Computed values

r²SCAN, for the best-conducting or the mean polarisation predicts that Hf3ZrBN3 (Pm-3m) (remark: above a zero of ε1 at 2.66 eV that is too damped to count) has a lowest plasmon resonance energy (max-conductivity or avg. polarization) of 14.86 eV.

r²SCAN+rVV10 gives Li4Ba3Bi4 (Immm) an E_form of -0.95 eV per atom.

Experimentally, Cu2ZnGeTe4 (I-4) has a thermal conductivity of 3.8 W/(m K) (295 K, less the electrons' part, lattice part). Boltzmann equation in PET-MAD, on a structure that the potential relaxed and DFT didn't gives Cu2ZnGeTe4 (I-4) (temperature: 300) an off-diagonal share of the lattice thermal conductivity at 300 K in an MLIP-based BTE calculation of 0.81 %, a relative weight of the four-phonon channel in the scattering of phonons that carry heat, from MLIP-based Boltzmann transport at 300 K of 14.6 %, a phonon mean-free-path at a normalised accumulated thermal conductivity of 0.5 at 300 K (Peierls–Boltzmann equation, ML interatomic potential) of 145.3 nm, a phonon thermal conductivity along a at 300 K from the BTE with MLIP force constants of 10.13 W m⁻¹ K⁻¹, a κph,b (300 K, MLIP + BTE) of 10.13 W m⁻¹ K⁻¹ and a c-axis κ_lat at 300 K from Boltzmann transport with a machine-learned force field of 9.72 W m⁻¹ K⁻¹.

AMSET without the carriers' screening of phonons (r²SCAN's bands fitted to HSE06's, with spin-orbit coupling) gives K2Mg2Si2O7 (P-31m) an electron mobility at 600 K (AMSET) of 14 cm² V⁻¹ s⁻¹, a maximum n-type power factor at 600 K (AMSET) of 1.5 μW/(cm K²), a thermoelectric power from AMSET for 10¹⁹ electrons/cm³ at 600 K of -241 μV/K, a maximum n-type thermoelectric figure of merit at 600 K for an assumed κL of 0.08, a μe (AMSET, 600 K, second-best axis) of 15 cm² V⁻¹ s⁻¹ and an inverse electron lifetime due to polar phonons in the impurity-free crystal at 600 K of 279.9 per ps.

r²SCAN gives the (11-20) Sr4IrO6 surface (R-3c) a valence band maximum below the vacuum level of 2.41 eV.

r²SCAN predicts that K3SbTe3 (P213) has a net spin moment of 0.00 μB/atom.

r²SCAN gives NaAg4Ga2 (P42/mnm) a maximum zone-center phonon frequency without the nonanalytic correction of 188 cm^-1, a wavenumber of the softest optical phonon of 54 cm^-1 and a frequency of Na vibrating in phase with its periodic images of 129.5 cm^-1.

r²SCAN gives the (100) NaCuHfSe3 surface (Pnma) a surface energy σ of 0.26 J m⁻².

r²SCAN, without spin-orbit coupling, over all directions gives MgGa2SnN4 (Pmn21) a conduction-band effective mass of 0.18 m₀.

r²SCAN predicts that Ra3CdO4 (R-3c) has a K0 of 68 GPa.

r²SCAN+rVV10, for the best-conducting or the mean polarisation predicts that TlSn2Se3 (Immm) has a lowest plasmon resonance energy (max-conductivity or avg. polarization) of 1.25 eV.

When As2S3 (P21/c) is measured, the formation enthalpy is -96.2 kJ/mol, or -0.199 eV/atom (orpiment, 298.15 K). r²SCAN+rVV10 predicts that orpiment (As2S3) has an E_form of -0.17 eV per atom.

r²SCAN gives ScSbS3 (P21/m) a K0 of 25 GPa.

r²SCAN, harmonic predicts that ScHf2Sn (Cmcm) (element: Sc) has a r2SCAN frequency of the lowest optical mode at Γ (negative values denote imaginary frequencies) of 71 cm^-1, a highest zone-centre mode frequency from r²SCAN, neglecting LO–TO splitting of 201 cm^-1, a min. cell-doubling phonon freq. (r2SCAN, imaginary as negative) of 27 cm^-1, a softest unstable phonon frequency calculated with the r2SCAN functional (negative, or 0 if there is none) of 0 cm^-1, a highest phonon frequency calculated with r2SCAN of 207 cm^-1 and a r2SCAN phonon frequency averaged over all modes of 131 cm^-1.

r²SCAN predicts that YAlGeO5 (Pbam) has a κL along the highest-κ direction at 300 K (r2SCAN, BTE) of 12.22 W m⁻¹ K⁻¹ and a lattice thermal conductivity enhancement on isotopic purification at 300 K (r2SCAN) of 1.18 %.

r²SCAN predicts that the (11-24) MoCo3 surface (P-6m2) has a WF of 4.03 eV.

Eliashberg theory (on r²SCAN's linear response, with PBEsol's spin-orbit correction) predicts that CsPt2P2 (C2/m) has a λ⟨ω²⟩ (r2SCAN, with any SOC correction) of 217 meV² and an Allen–Dynes logarithmic average frequency of 12.8 meV.

r²SCAN+rVV10 gives TbAl2Ge2 (P-3m1) an E_form of -0.51 eV per atom.

HSE06 gives LiNb2O5 (Cc) a calculated bandgap of 0.81 eV.

r²SCAN+rVV10 gives Y6C2N (C2/m) a modulus of rigidity of 32 GPa and a Young's modulus of 83 GPa.

r²SCAN gives the (221) B2 YRh surface a WF of 3.11 eV.

r²SCAN predicts that the (13-1) surface of Rb3AlO3 (C2/m) has a surface energy σ of 0.40 J m⁻².

r²SCAN+rVV10 predicts that sulvanite Cu3NbSe4 (P-43m) has an E_form of -0.58 eV per atom.

r²SCAN predicts that the (116) Cu6CdFe2Sn3S12 surface (I-4) (remark: may be polar) has a surface energy σ of 0.44 J m⁻².

HSEsol predicts that Al2SbP (I-42d) has a cell volume per atom of 24.1 A^3/atom.

Boltzmann equation in r²SCAN predicts that CdSiAsP (I212121) has a relative coherence contribution to the lattice thermal conductivity at 300 K (BTE, r2SCAN) of 0.79 %, a κph anisotropy ratio (max/min, 300 K, r2SCAN-BTE) of 1.10, a lattice thermal conductivity along the least conductive direction at 300 K (BTE, r2SCAN) of 8.38 W m⁻¹ K⁻¹, a r2SCAN Boltzmann-equation mean phonon linewidth relative to frequency at 300 K of 1.01 % and an average κL (r2SCAN, 300 K) of 8.8 W m⁻¹ K⁻¹.

r²SCAN gives Sr4NiZn3 (Pm) an E_form of -0.15 eV per atom.

r²SCAN, with independent particles predicts that Bi-V has a k (film, λ = 248 nm) of 2.32 and a n_film(248 nm) of 0.46.

r²SCAN gives olivine-type NaGdGeO4 (remark: without scattering by spins) a lattice thermal conductivity κa at 300 K from r2SCAN BTE calculations of 3.14 W m⁻¹ K⁻¹, a κ_lat,b (300 K, BTE, r2SCAN) of 4.78 W m⁻¹ K⁻¹, a κL along c at 300 K (r2SCAN-BTE) of 3.63 W m⁻¹ K⁻¹, a κL (avg., isotopically pure, 300 K, r2SCAN-BTE) of 3.89 W m⁻¹ K⁻¹ and a κL along the highest-κ direction at 300 K (r2SCAN, BTE) of 4.78 W m⁻¹ K⁻¹.

r²SCAN+U+rVV10 predicts that Y3VO6 (R-3) (remark: the magnetic order is undecided) has a highest magnetic moment on any atom of 1.59 μ_B, a saturation magnetization of 0.00 T and an energy of the lowest non-ferromagnetic order relative to the ferromagnetic state of 0.0 meV per magnetic atom.

r²SCAN predicts that BaAl(BO3)F2 (P-62c) has a density ρ of 4.47 g/cm³, a ΔE vs. competing phases of -21 meV atom⁻¹ and an E_coh of 6.21 eV per atom.

G₀W₀@r²SCAN gives KBi2 (Fd-3m) a G0W0 band narrowing at the Fermi level (r2SCAN starting point) of 1 %, a G0W0 occupied bandwidth (r2SCAN starting point) of 5.36 eV and a quasiparticle renormalization factor Z at EF from G₀W₀ on top of r²SCAN of 0.732.